Computed values

We ran MACE-MPA-0+D3(BJ) (machine-learned potential) on BiPTe2 (P3m1, No. 156) (on the lattice of BiAsTe2) and found that its elastic stiffness coefficient c44 is 18.14 GPa and its Poisson's ratio (Voigt–Reuss–Hill average) is 0.320.

We ran rev-vdW-DF2 on Sn2SSe (Pmn21) (-1% uniaxial strain along [001]) and found that its maximum first-shell bond length around sulfur is 2.721 Å and its mean transverse normal strain is 0.288 %.

When GeSiO4 (P21) is calculated with r²SCAN, the computed bandgap energy is 4.61 eV.

When Hf4WSi5 (R-3m, No. 166) (at 3 GPa) is calculated with PW91, the average volume per atom is 18.2 A^3/atom.

When TiNiGeSi (Pm, No. 6) is calculated with PW91, the average DOS within approximately ±0.2 eV of the Fermi level is 0.597 states/eV per atom.

When cubic InN is calculated with LDA, the average volume per atom is 15.3 A^3/atom. Measurements on InN (P63mc) find a volume of 15.39 Å³/atom (diffraction).

We ran PBEsol on beta-Nb2N (P-31m, No. 162) (+1.2% biaxial strain in the (0001) plane) and found that its average volume per atom is 13.4 A^3/atom.

We ran PBEsol on ordered Si0.25Ge0.75 (P3m1, No. 156) (-1.5% biaxial strain in the (0001) plane) and found that its computed bandgap energy is 0.16 eV.

When ordered RbTa0.5Nb0.5O3 (P4/mmm, No. 123) is calculated with MACE-MPA-0 (machine-learned potential), the B0 is 169 GPa.

We ran PBE+D3(BJ) on Pt3Ni2Ge2Si3 (Cmmm, No. 65) and found that its maximum first-shell bond length around silicon is 2.699 Å.

We ran PET-OMat-S (machine-learned potential) on HfPt6Si6 (P6/mmm) (at 2.5 GPa) and found that its average volume per atom is 15.5 A^3/atom.

We ran PBE on Li3CaMnN3 (R-3, No. 148) (remark: doubtful) and found that its hole eff. mass (directional harmonic avg.) is 2.823 m_e.